{"formula": "Co1 N2 Ti4 Zn1", "sg": "Amm2", "case": "biaxial ε∥ = +1.2%, (010) plane", "xc": "DFT-PBEsol", "largest Ti–ligand distance in the first coordination shell [Å]": 2.110, "strain component in the direction normal to (010) [%]": -0.605}
{"formula": "LaCu2Zn3", "sg": "P6/mmm", "xc": "DFT-HSE06", "calculated VBM–CBM gap [eV]": 0.0}
{"formula": "Ge7Si9", "sg": "P3m1", "xc": "DFT-HSE06", "calculated direct band gap [eV]": 1.203}
{"formula": "F1 Nd1 S1", "sg": "Cmme", "xc": "PBEsol+U", "calculated VBM–CBM gap [eV]": 1.0, "observed": "F1 Nd1 S1 (tetragonal, PbFCl type, P4/nmm): optical gap = 2.6 eV (diffuse reflectance)"}
{"formula": "Cu1 Eu1 Ir1 Zn1", "sg": "R3m", "xc": "DFT (LDA)", "calculated VBM–CBM gap [eV]": 0.0}
{"formula": "Al3 P1 Sb2", "sg": "I-4m2", "xc": "DFT-HSE06", "calculated VBM–CBM gap [eV]": 1.5}
{"formula": "gallium niobate", "sg": "C2/m", "case": "biaxial ε∥ = +1.5%, (010) plane", "xc": "DFT-HSE06", "lowest ω_opt(Γ) (< 0 if imaginary) [cm^-1]": 118.6}
{"formula": "AgAlB4", "sg": "Immm", "xc": "DFT-PBEsol", "D(E) averaged from about 0.2 eV below to about 0.2 eV above EF [states/eV per atom]": 0.188, "Voigt–Reuss–Hill shear modulus [GPa]": 67.31, "modulus of elasticity (Hill average) [GPa]": 179.9, "Drude plasma energy ħω_p averaged over directions [eV]": 6.601, "⟨ρλ⟩ (orientational average) [10⁻¹⁶ Ω m²]": 10.76, "Poisson's ratio (Hill)": 0.337}
{"formula": "Ba2 F2 Fe1 O2", "sg": "I4/mmm", "xc": "DFT-HSE06", "lowest ω_opt(Γ) (< 0 if imaginary) [cm^-1]": 88.37}
{"formula": "SrCaSn4Se6", "sg": "C2/m", "xc": "PET-OMAD-S (machine-learned potential)", "transverse elastic wave velocity in the polycrystal [km/s]": 2.094, "θD from elastic constants [K]": 231.4}
{"formula": "Cu2 Hf1 Rb2 S4", "sg": "C222", "case": "+1.5% uniaxial strain parallel to [001]", "xc": "PET-MAD-S 1.6 (machine-learned potential)", "lowest ω_opt(Γ) (< 0 if imaginary) [cm^-1]": 50.99}
{"formula": "Mg1 Sc2", "sg": "Cmcm", "xc": "PET-OMat-S (machine-learned potential)", "lowest ω_opt(Γ) (< 0 if imaginary) [cm^-1]": 97.29}
{"formula": "Pd1 Si1 V1", "sg": "P63/mmc", "xc": "DFT-PBEsol", "magnetization M [μ_B/atom]": 0.1}
{"formula": "hcp magnesium", "sg": "P63/mmc", "xc": "SCAN+rVV10", "mean atomic volume [Å3/atom]": 22, "observed": "volume = 23.79 Å³/atom (diffraction)"}
{"formula": "Ag2 Pd3 Pt1 S6", "sg": "P-3m1", "case": "at a pressure of 8 GPa", "xc": "DFT-r2SCAN", "remark": "without LO-TO splitting", "highest-frequency Γ mode without LO–TO splitting [cm^-1]": 366}
{"formula": "Ag2 Cd1 S2 Te2 Ti1", "sg": "Fmm2", "xc": "DFT-r2SCAN", "ΔEf [eV/atom]": -0.6}
{"formula": "As1 Ga1 S4", "sg": "I-4", "xc": "DFT-HSE06", "remark": "doubtful", "directional harmonic mean hole mass ⟨1/mh*⟩⁻¹ [m_e]": 0.633}
{"formula": "TiRh4Zn2Ga", "sg": "P4/mmm", "xc": "DFT-PBEsol", "incompressibility [GPa]": 214}
{"formula": "Ni5PtCo2", "sg": "I4/mmm", "xc": "DFT-HSE06", "remark": "doubtful: the cell isn't fully relaxed", "mean atomic volume [Å3/atom]": 12}
{"formula": "Ge1 Hf2 N1", "sg": "P63/mmc", "case": "biaxial ε∥ = +2.4%, (0001) plane", "xc": "WC", "D(E) averaged from about 0.2 eV below to about 0.2 eV above EF [states/eV per atom]": 0.425}
{"formula": "O6 Pb1 Ra1 W1", "sg": "P312", "xc": "DFT-r2SCAN", "mass density [g/cm3]": 7.686, "average nearest-neighbor distance ⟨dNN⟩ [Å]": 2.055, "lattice parameter a [Å]": 5.559, "unit-cell parameter c [Å]": 5.757, "average distance from the W site to its 6 nearest neighbors [Å]": 1.930}
{"formula": "PrAuSn", "sg": "P63mc", "xc": "DFT-r2SCAN", "mean atomic volume [Å3/atom]": 26}
{"formula": "Al2 As3 Ga2 P1", "sg": "Cm", "xc": "r2SCAN+D3(BJ)", "εs": 11}
{"formula": "Na3LiH4S4", "sg": "P1", "xc": "DFT-r2SCAN", "remark": "doubtful", "directional harmonic mean hole mass ⟨1/mh*⟩⁻¹ [m_e]": 1.500}